Calculated properties

[HSE] trigonal BaGe4O9 (space group P321): V/N = 13.3 Å³ per atom; vs experiment: BaGe4O9 (P3): volume 13.17 Å³/atom (diffraction)
[perturbation theory (r2SCAN)] tetragonal BiInNi2Th2 (space group I-42d), temperature: 900, bands: hse06, carriers: electrons, doping: 19: ε_inf specified in the AMSET settings = 28.4
[r2SCAN+rVV10] Ag3AuGa4Te8 (space group P-4), temperature: 300: largest eigenvalue of κ_lat (r2SCAN, phonon BTE, T = 300 K) = 0.66 W/(m K), average lattice thermal conductivity κL at 300 K without isotope scattering (Boltzmann transport equation, r2SCAN) = 0.61 W/(m K), four-phonon scattering fraction for heat-carrying modes at 300 K from the Boltzmann transport equation with r2SCAN = 25.6 %, MFP below which phonons contribute 50% of κ_lat at 300 K (r²SCAN, BTE) = 6.8 nm, phononic thermal conductivity κph parallel to the crystallographic a axis at 300 K from the BTE at the r2SCAN level = 0.66 W/(m K), lattice contribution to the thermal conductivity along b at 300 K (Boltzmann transport, r2SCAN meta-GGA) = 0.66 W/(m K)
[r²SCAN] cubic HgEr (space group Pm-3m): bulk elastic modulus = 79 GPa